With vdW-DF2, we obtain for trigonal Ta2WS2Se4 (space group P3m1, trigonal) a density of states within about 0.2 eV of the Fermi energy of 0.608 states/eV per atom.
Calculations on orthorhombic HgPb3Se2Te2 (space group Cmmm, orthorhombic) with TPSS yield a V/N of 31.0 Å³/atom.
With HSE, we obtain for Pt2SbN3 (space group P21) (remark: doubtful) a calculated band gap of 0.32 eV.
Calculations on orthorhombic Al4CO4 (space group Cmc2_1, orthorhombic) with HSE yield a unit-cell parameter a of 5.734 Å, a b lattice parameter of 8.552 Å, a unit-cell parameter c of 9.095 Å, a density of 2.740 g/cc, an average nearest-neighbor distance of 1.799 Å and a shortest C–X distance (X in the first shell) of 1.898 Å. Experiment gives Al4CO4 (Cmc21) a = 5.76, b = 8.537, c = 9.121 Å (diffraction, on the paper's own axes).
With r²SCAN, we obtain for tetragonal YCoIn5 (space group P4/mmm, tetragonal) (uniaxial strain ∥ [001]: +2.4%) a V/N of 22.3 Å³/atom.
Calculations on orthorhombic Nb3InN (space group Cmcm, orthorhombic) with r²SCAN+SOC yield a V/N of 16.0 Å³/atom.
Calculations on tetragonal Ni4BiSn2Sb (space group I4/mmm, tetragonal) with r²SCAN yield a density of 9.120 g/cc, an average nearest-neighbor distance of 2.600 Å, a unit-cell parameter a of 5.259 Å, a unit-cell parameter c of 10.57 Å and a ⟨d_NN⟩ (Bi site, 6-fold coordination) of 2.666 Å.
With GW (G0W0 from HSE06), we obtain for tetragonal Ag2MnCl4 (space group I-4, tetragonal) a calculated band gap of 4.62 eV.